- NdCoAsO (P4/nmm, no. 129): r2SCAN (remark: 4f moments left out; the magnetic order is undecided) maximum local magnetic moment 0.64 Bohr magnetons, magnetic polarization J 0.10 T, magnitude of the spin polarization at the Fermi level 35 %, energy of the lowest non-ferromagnetic order relative to the ferromagnetic state 0.0 meV per magnetic atom; vs lab value: ordered moment = 1.39 μB (tetragonal ZrCuSiAs type, for Nd, 0.3 K, powder neutron diffraction)